Q: What does r2SCAN give for the (10-10) surface plane of RuV3Zr2 (P63/mmc)?
A: The E_ads(F) from r2SCAN is -2.881 eV.

Q: What does r2SCAN give for the (0 1 0) surface plane of Eu3Pb7 (Cmmm)?
A: The r2SCAN molecular adsorption energy of NH3 is -0.75 eV.

Q: What does r2SCAN give for CuMnS4Ti (Imma)?
A: The volume is 17.8 Å3/atom.

Task: estimate the HSE06 result for Bi3InO6 (Cmc21) (remark: with spin-orbit coupling).
Answer: energy above the convex hull of competing phases 107 meV/atom

Q: What does r²SCAN+rVV10 give for B2BiO6Sc (R-3)?
A: The volume is 11.3 Å3/atom.

Task: estimate the r²SCAN+rVV10 result for SbSeY2 (Pmmn).
Answer: crystal elongation from the Wulff construction 1, flatness of the Wulff construction 1.02, weighted surface energy of the Wulff shape 0.685 J/m2, formation energy of a 5 nm nanoparticle -1.558 eV per atom and ECS sphericity 0.81

Task: estimate the r2SCAN result for MoRh5Ti6 (Cmmm).
Answer: heat of formation -0.75 eV per atom

Task: estimate the r2SCAN result for LaRh3B (Pm-3m).
Answer: heat of formation -0.73 eV per atom

Task: estimate the r2SCAN result for a F_i center in Mo3W (Fm-3m).
Answer: F–host binding energy for a single guest atom -1.66 eV, V(host + one F atom) − V(host) 12.0 Å^3 and ΔM_tot of the cell on adding one F atom 0.00 μB

Q: What does r2SCAN give for AgMg3Al4(HPO4)4(PO4)4·8H2O (P1)?
A: The heat of formation is -2.03 eV per atom.

Task: estimate the LDA result for CoGe3Ni12 (P4/mmm).
Answer: heat of formation -0.24 eV per atom

Task: estimate the derived from HSE06, and from the study of self-trapping (r²SCAN, with the carrier's self-interaction removed), with any spin-orbit correction result for orthorhombic CaO3Zr (Pnma).
Answer: calculated band gap (including any spin-orbit correction) minus the self-trapped electron level depth 4.85 eV

Task: estimate the HSE06 result for t-LaO4V.
Answer: calculated E_gap 4.57 eV
In experiments on LaO4V (P21/c), the optical gap is 3.4 eV (roughly, from a Tauc plot that assumes an indirect gap, at room temperature, by diffuse reflectance, on a polycrystal).

Q: What does r2SCAN give for the (0 2 1) surface plane of BrF3Nb8O28Ta4 (Cmmm) (remark: perhaps lowered by a distortion)?
A: The surface energy per unit area is 0.53 J/m2.

Task: estimate the HSE06 result for Se4Sn3Sr (R-3m).
Answer: calculated E_g^dir 0.45 eV and calculated E_g^SOC 0.39 eV

Q: What does r²SCAN+rVV10 give for rhombohedral Bi2Te3 (R-3m)?
A: The volume is 35.2 Å3/atom.
In the lab, Bi2Te3 (R-3m) shows a volume of 33.95 Å³/atom (diffraction).

Q: What does r2SCAN give for the (01-18) surface plane of LiNO3 (R-3c)?
A: The surface energy per unit area is 0.30 J/m2.

Task: estimate the r2SCAN result for Fe11Ru5 (P4/mmm).
Answer: density 9.20 g cm⁻³, energy above the convex hull of competing phases 26 meV/atom, cohesive energy of the solid 5.15 eV per atom and total density of states (TDOS) at E_F 0.68 per eV per atom

Task: estimate the r²SCAN, against HSE06's band edges result for a Sc_Ir center in IrO6Sc3 (R-3).
Answer: donor energy level below the bottom of the conduction band 3.43 eV, acceptor CTL w.r.t. VBM 2.90 eV and deepest defect level measured from the nearest band edge 0.97 eV

Q: What does LDA give for Ca4Cu3Pd (Pmm2)?
A: The heat of formation is -0.28 eV per atom.

Task: estimate the r²SCAN+rVV10 result for K2Se3Sn (P-1).
Answer: volume 32.6 Å3/atom

Task: estimate the r²SCAN0 result for MgSnF6 (Fm-3m).
Answer: volume 15.0 Å3/atom

Q: What does HSE06 give for Cl6Cs2GdNa double perovskite?
A: The calculated E_gap is 6.33 eV.

Task: estimate the r²SCAN+rVV10 result for Er8Eu7TaTe16 (R-3m).
Answer: shear modulus μ 31 GPa and E 79 GPa